{"formula": "Rh14SiGe", "sg": "Fmm2", "xc": "TM", "remark": "doubtful: it includes the strain energy of another functional's geometry", "formation enthalpy [eV/atom]": -0.15}
{"formula": "Ba2Se3(001)", "sg": "P-1", "case": "13.0 Å thick film", "xc": "LDA", "remark": "doubtful: it includes the strain energy of another functional's geometry", "surface energy [J/m^2]": 0.37}
{"formula": "Ni4GeSi", "sg": "P4mm", "case": "Fe substituting for Ni (12-fold site), 1 in 16", "xc": "SevenNet-0 (machine-learned potential)", "substitutional energy [eV]": 0.42}
{"formula": "SnGeO3", "sg": "R-3", "xc": "rev-vdW-DF2", "median photon energy of the optical transitions [eV]": 6.455}
{"formula": "Sn2Si3Ge", "sg": "P21", "xc": "LDA", "remark": "doubtful: it includes the strain energy of another functional's geometry", "enthalpy of mixing ΔH_mix from the P21 end members SiGe and SnSi [meV per atom]": -2.013}
{"formula": "ScIn2Se4", "sg": "R-3m", "case": "sheet, 1 layer", "xc": "PET-OMat-S (machine-learned potential)", "remark": "doubtful: it includes the strain energy of another functional's geometry", "formation enthalpy [eV/atom]": -0.86}
{"formula": "K2NaIrCl6", "sg": "I4/m", "case": "I_{Cl} defect (2-fold site), 1 in every 18 substituted", "xc": "PBEsol", "calculated largest eigenvalue gap in the neighborhood of the Fermi level [eV]": 1.582, "calculated energy separation between the highest filled and lowest empty states [eV]": 1.582}
{"formula": "In5AsSb4", "sg": "C2/m", "xc": "SOGGA", "density of states within about 0.4 eV of the Fermi energy [states/eV per atom]": 0.556}
{"formula": "Ba3NiSb2O9", "sg": "P-3m1", "case": "Hf_{Sb} defect, 1 in every 4 substituted", "xc": "r2SCAN+rVV10", "net spin magnetic moment per cell [μB]": 5, "largest on-site spin moment [μB]": 1.950}
{"formula": "zinc indium selenide", "sg": "P-42m", "expt.": "ZnIn2Se4 (I-4): band gap 1.82 eV", "xc": "PBEsol+D3(BJ)", "calculated largest eigenvalue gap in the neighborhood of the Fermi level [eV]": 0.837, "calculated energy separation between the highest filled and lowest empty states [eV]": 0.837}
{"formula": "gallium(II) telluride", "sg": "R-3m", "case": "two-dimensional (2D) nanosheet, N = 2 layers", "xc": "rVV10", "cleavage energy E_cl [J/m^2]": 0.33}
{"formula": "InSnBi", "case": "(100)-oriented film, approx. thickness 9 Å, Hg instead of the outermost In", "xc": "HSE06", "calculated band gap [eV]": 0.00}
{"formula": "ordered Sr0.5Ca1.5Ge(110)", "sg": "Pmc21", "case": "12.8 Å thick film", "xc": "optPBE-vdW", "calculated E_g^dir [eV]": 0.177}
{"formula": "HfSnGe2O8", "sg": "Imm2", "case": "(100) surface, 9.8 Å film", "xc": "HSE06", "calculated E_g^dir [eV]": 2.756}
{"formula": "MnFe3", "sg": "I4/mmm", "case": "(100) surface, 5.1 Å film", "xc": "HSE06", "net magnetization [Bohr magnetons per atom]": 3.23}
{"formula": "TiCuSn4", "sg": "P4/mcc", "case": "Nb substituting for Ti, 1 in 4", "xc": "r2SCAN", "cell length a [angstrom]": 6.843, "c [angstrom]": 5.421, "average bond length at the dopant site (10 nearest neighbors) [angstrom]": 2.881, "lattice volume change on a per-atom basis [%]": 0.388}